DFT results

Q: What does r2SCAN give for Cd2Sc2O5 (space group R3m)?
A: The volume is 14 Å³ per atom.

Task: estimate the PBEsol result for InGa5Sb6 (space group P3m1).
Answer: volume 30 Å³ per atom

Q: What does r2SCAN give for Hg4S3Se (space group Cm)?
A: The volume is 27 Å³ per atom.

Q: What does HSE06 give for Nb6CN2 (space group P312)?
A: The volume is 13 Å³ per atom.

Task: estimate the r2SCAN result for Sc2IrAg (space group P4/mmm).
Answer: volume 18 Å³ per atom

Q: What does SG4 give for HfTi5C3 (space group P31m)?
A: The volume is 14 Å³ per atom.

Q: What does PET-OMat-S (machine-learned potential) give for PbMgCd2Zn2Se6 (space group Cm)?
A: The volume is 28 Å³ per atom.

Q: What does LDA give for Ge2PtS2Te (space group P3m1)?
A: The volume is 19 Å³ per atom.

Task: estimate the r2SCAN result for GaAsTe2 (space group R-3m).
Answer: volume 26 Å³ per atom

Measurements on unstrained AlAsO4 (P3121) find a volume of 13.68 Å³/atom (diffraction).
Task: estimate the MS-PBEl result for AlAsO4 (space group I-4) (biaxially strained by +1% in the (001) plane).
Answer: volume 17 Å³ per atom

Experimentally, MgAl2O4 (Fd-3m) has a volume of 9.45 Å³/atom (diffraction).
Q: What does MACE-MPA-0 (machine-learned potential) give for calcium titanate-type MgAl2O4?
A: The volume is 9 Å³ per atom.

Task: estimate the PBEsol result for Pt2NiGe (space group Fmmm).
Answer: volume 14 Å³ per atom

Q: What does LDA give for Ca3Ag2Ga (space group P4/mmm)?
A: The volume is 23 Å³ per atom.

Q: What does PET-OMAD-S (machine-learned potential) give for Ta2ZrV2N5 (space group P3m1)?
A: The volume is 10 Å³ per atom.

Task: estimate the r2SCAN+D4 result for CsBaCO3F (space group P-6m2).
Answer: volume 20 Å³ per atom

Task: estimate the PBEsol result for L12 FePd3 (space group Pm-3m).
Answer: volume 14 Å³ per atom

Task: estimate the PET-OMAD-S (machine-learned potential) result for Cd3HgSTe3 (space group Pm).
Answer: volume 32 Å³ per atom

Task: estimate the HSE12s result for Ca2ZnAl (space group Cmcm).
Answer: volume 26 Å³ per atom

Q: What does r2SCAN give for Pb3Sn3SeS5 (space group Cm) (biaxially strained by -0.75% in the (100) plane)?
A: The volume is 27 Å³ per atom.

Task: estimate the HSE06 result for CdMgS2 (space group P4/mmm).
Answer: volume 19 Å³ per atom

Task: estimate the SevenNet-l3i5 (machine-learned potential) result for CsKAg2O4 (space group C2) (biaxially strained by -1% in the (001) plane).
Answer: volume 23 Å³ per atom

Task: estimate the HSE06 result for Ta4Nb3 (space group I4/mmm).
Answer: volume 18 Å³ per atom

Task: estimate the PBEsol result for RuNiGe (space group P4/nmm).
Answer: volume 13 Å³ per atom

Q: What does PBEsol give for InAlN2 (space group R-3m) (at 3 GPa)?
A: The volume is 10 Å³ per atom.